| Formula | Symmetry | Case | experiment | Method | Remark | Result |
|---|---|---|---|---|---|---|
| wurtzite ZnO | - | (10-10) face, 11.2 Å slab | ionisation energy 8 eV ((10-10) face) | HSEsol | - | VBM depth below vacuum 7.0 eV |
| trigonal MgZn5O6 | #156 | Cl on the O site (site 2 of 6), 1 in every 18 substituted | - | DFT-PBEsol | - | a-axis lattice constant 3.282 Å; c 15.84 Å; mean distance between the dopant and its 4 nearest neighbours 2.419 Å; change in average atomic volume 3.833 % |
| tetragonal Ru2ZnSi | #123 | (110) face, 6.2 Å slab | - | DFT-PBE | - | vacuum work function 4.8 eV |
| orthorhombic WMo2Si6 | #21 | - | - | DFT-PBE | doubtful | G_Hill 149.1 GPa; Young's modulus (Voigt–Reuss–Hill average) 362.1 GPa; Voigt-Reuss-Hill Poisson ratio ν_VRH 0.214; longitudinal sound speed in the polycrystalline material 7.449 km/s; v_t (polycrystal) 4.494 km/s; Debye temperature Θ_D from the average sound velocity 619.8 K |
| ZrO2 | P42/nmc | (100) surface, 7.2 Å film | ZrO2 (phase not stated): electron affinity 2.4 eV | WC | - | CBM depth below vacuum 2.5 eV |
| B2 YZn | - | Cu on the Zn site, 1 in every 16 substituted | - | optB88-vdW | - | near-Fermi-level density of states (DOS, window half-width ≈ 0.4 eV) 0.918 states/eV per atom |
| monoclinic AgPt3Au2 | #5 | (100) face, 9.3 Å slab | - | EAM (force field) | - | surface energy per unit area 1.4 J/m² |
| trigonal Pb2MgSeTe2 | #156 | - | - | DFT-PBE | - | computed widest gap in the density of states around E_F 0.397 eV; computed HOMO-LUMO gap 0.397 eV |
| NiCu | C2/m | (110) surface, 9.6 Å film | - | DFT-PBE | - | surface energy per unit area 2.0 J/m² |
| tetragonal Sc3GaAlN5 | #107 | - | - | HSE03 | - | computed energy gap 1.2 eV |
| CsCl-type RuAl | - | (110) face, 8.5 Å slab | - | DFT-PBE | - | near-Fermi-level density of states (DOS, window half-width ≈ 0.2 eV) 0.880 states/eV per atom |
| Ga2Al2N3As | P3m1 | - | - | DFT-PBEsol | doubtful | near-Fermi-level density of states (DOS, window half-width ≈ 0.4 eV) 0.167 states/eV per atom |
| tetragonal Mg2SnSiN4 | #82 | - | - | RPBE | - | computed widest gap in the density of states around E_F 2.257 eV; computed HOMO-LUMO gap 2.257 eV |
| FeSi-type AuBe | - | neutral vacancy on the Be sublattice, 32-atom supercell, Be-rich conditions | - | DFT-PBEsol | - | defect formation enthalpy ΔH_f 0.9 eV |
| rhombohedral TlAuP2 | #160 | neutral vacancy on the Au sublattice, 28 atoms/cell | - | DFT-PBEsol | - | mean radial displacement of the defect's first coordination shell (positive outward) -0.714 Å; largest displacement magnitude among host-lattice atoms 2.286 Å |
| trigonal Cd4S3Se | #156 | neutral H at an interstitial site, 32-atom supercell, referenced to the pure elements | - | DFT-PBE | doubtful: it includes the strain energy of another functional's geometry | defect formation enthalpy ΔH_f 2.1 eV |